Computed values

We ran DFT (LDA) on cubic cadmium fluoride (+1.6% biaxial strain parallel to (111)) and found that its strain energy is 2.076 meV/atom and its mean in-plane stress (negative in compression) is 1.861 GPa.
We ran PET-MAD-S 1.6 (machine-learned potential) on rutile SnO2 (P42/mnm) (+0.5% biaxial strain in the (001) plane) (remark: without LO-TO splitting) and found that its highest Γ-point phonon frequency is 751 cm⁻¹. Measurements on unstrained SnO2 (rutile (cassiterite), P42/mnm) find a highest zone-centre phonon of 773 cm⁻¹ (Raman).
When GaAl (R3̄m) (+3% biaxial strain parallel to (101̄0)) is calculated with DFT-PBE (remark: doubtful), the c-axis lattice parameter is 14.22 Å, the average nearest-neighbor distance ⟨dNN⟩ is 2.880 Å and the d_min(Ga–first shell) is 2.880 Å.
We ran CHGNet 0.3.0 (machine-learned potential) on MnPd2 (Pnma) (+1.5% uniaxial strain along [001]) (remark: doubtful: it relaxed to a cell whose proportions differ from the given one's by over 8%) and found that its average volume per atom is 15.2 Å^3/atom.
We ran DFT-PBEsol on Li₂TaNbO₆ (R3) (+1% biaxial strain parallel to (0001)) (remark: doubtful) and found that its conduction-band effective mass is 1.36 m₀.
We ran PBE+D3(BJ) on MoSeTe (R3m) (-2.4% biaxial strain parallel to (0001)) and found that its calculated band gap is 0.66 eV.
When Ca₂RuSnO₆ (P4/mmm) is calculated with DFT-PBE, the formation enthalpy is -1.83 eV per atom.
We ran MACE-MPA-0 (machine-learned potential) on Ge₃Si₅C₄ (Pm) (+2.4% (100) biaxial strain, out-of-plane dimension fixed) (remark: doubtful: it relaxed to a cell whose proportions differ from the given one's by over 8%) and found that its strain energy is 11.55 meV/atom and its mean in-plane stress (negative in compression) is 5.228 GPa.
We ran rev-vdW-DF2 on ZnGeO2 (C2/m) (at 1.5 GPa) and found that its cell parameter a is 4.405 Å, its unit-cell parameter b is 4.255 Å, its c-axis lattice parameter is 10.06 Å, its ρ_calc is 5.994 g/cc, its average nearest-neighbor distance ⟨dNN⟩ is 2.041 Å and its d_min(Zn–first shell) is 2.104 Å.
We ran DFT-PBEsol on HfWMo₂N₄ (P3m1) (P = 7.5 GPa) and found that its average DOS within approximately ±0.2 eV of the Fermi level is 0.346 states/eV per atom.
We ran PBE+D3 on In₃GaO₆ (R3) (shear strain of +3.6% between the [0001] and [112̄0] directions) and found that its calculated min. direct gap is 1.189 eV.
When zirconium ditelluride (P3̄m1) is calculated with LDA (VWN), the average DOS within approximately ±0.2 eV of the Fermi level is 0.345 states/eV per atom and the Fermi velocity averaged over the Fermi surface is 5.347 10⁵ m/s.
When CuScS2 (Pmn21) is calculated with DFT-PBE, the average volume per atom is 21.1 Å^3/atom. When CuScS2 (P3m1) is measured, the volume is 18.40 Å³/atom (diffraction).
We ran DFT (LDA) on TaNbAl₆ (C2/m) (ordering with C2/m symmetry, 50% of pairs unlike) and found that its average DOS within approximately ±0.4 eV of the Fermi level is 0.166 states/eV per atom.
We ran SevenNet-l3i5 (machine-learned potential) on MgZn4O5 (Cm) (-1% biaxial strain in the (100) plane) and found that its strain energy is 1.400 meV/atom and its mean in-plane stress (negative in compression) is -1.813 GPa.
We ran DFT-PBEsol on LaRu₃SiSb (P6̄m2) and found that its average volume per atom is 18.1 Å^3/atom.
When gallium nitride (P6̄m2) is calculated with GW (G₀W₀@PBE), the calculated band gap is 2.08 eV. In experiments on GaN (wurtzite, P63mc), the band gap is 3.5 eV (300 K).
We ran PBE+U on Mg2VAs2O9 (I4cm) and found that its average volume per atom is 14.8 Å^3/atom.
We ran GLLB-SC on Si₂GeO₆ (C2) (+3.6% biaxial strain parallel to (001)) (remark: doubtful) and found that its directional harmonic mean hole mass ⟨1/mh*⟩⁻¹ is 3.878 m₀.
We ran DFT (LDA) on zirconium nitride (P6₃/mmc) (-1.5% biaxial strain parallel to (112̄0)) (remark: without LO-TO splitting) and found that its highest Γ-point phonon frequency is 691 cm⁻¹.
When InGaP2 (P3m1) (-3% biaxial strain in the (0001) plane) is calculated with PBE0, the calculated band gap is 2.41 eV. As measured, InGaP2 (phase not stated) has a band gap of 1.83 eV (p-type layer in tandem cell).
When FeMnCuNi (Pmmm) is calculated with PW91 (remark: not the ground state; doubtful: it includes the strain energy of another functional's geometry), the formation enthalpy is 0.10 eV per atom.
When SiNbO₄ (R3̄m) is calculated with MACE-MPA-0 (machine-learned potential), the lowest ω_opt(Γ) (< 0 if imaginary) is -209.5 cm⁻¹.
When B2 LaHg is calculated with DFT-PBE, the average DOS within approximately ±0.2 eV of the Fermi level is 1.431 states/eV per atom and the Fermi velocity averaged over the Fermi surface is 3.275 10⁵ m/s.